Calculations on La3Zn4Si2 (P-62m) with DFT-PBEsol yield a B0 of 70 GPa. With DFT-r2SCAN, we obtain for Li4Pd2GaAl (P-6m2) a formation enthalpy of -0.5 eV per atom. With MACE-MPA-0 (machine-learned potential), we obtain for K6OSe2 (P-3m1) a B0 of 19 GPa. With mBJ, we obtain for SiC2N4 (Pn-3m) (under biaxial strain of +3% in the (001) plane) a calculated lowest direct band-gap energy E_dir of 5.821 eV. Calculations on Cs2AuH5 (I4mm) (-2% biaxial strain in the (001) plane) with DFT-HSE06 yield an electron band mass of 0.72 m_0. Calculations on Pt7Ni5 (Pmm2) with DFT-HSE06 yield a DOS within ~0.4 eV of EF of 0.355 states/eV per atom, a near-EF spin polarization of -10.72 % and a maximum site-projected spin moment of 1.326 μB. With HSE06+D3, we obtain for CH4N2Se (P4/nmm) (at 1 GPa) a volume strain εV of -4.752 %. With DFT-HSE06, we obtain for Ta2Pt2AlIn (P-4m2) an atomic volume of 19 Å³/atom. With rVV10, we obtain for C4H8I4Sn (P-421c) (at 3 GPa) an atomic volume of 16 Å³/atom. In experiments on C4H8I4Sn (P-421c) at ambient pressure, the volume is 19.25 Å³/atom (298 K, diffraction). Calculations on Co5Mo3 (P4/mmm) with MS-B86bl (remark: not the ground state) yield a magnetic moment of 0.8 μ_B/atom. With DFT-r2SCAN, we obtain for Li4Zn3 (I4/mmm) an atomic volume of 15 Å³/atom. Calculations on ZrNb4Co (P4/mmm) with LDA (VWN) yield a DOS within ~0.2 eV of EF of 1.288 states/eV per atom.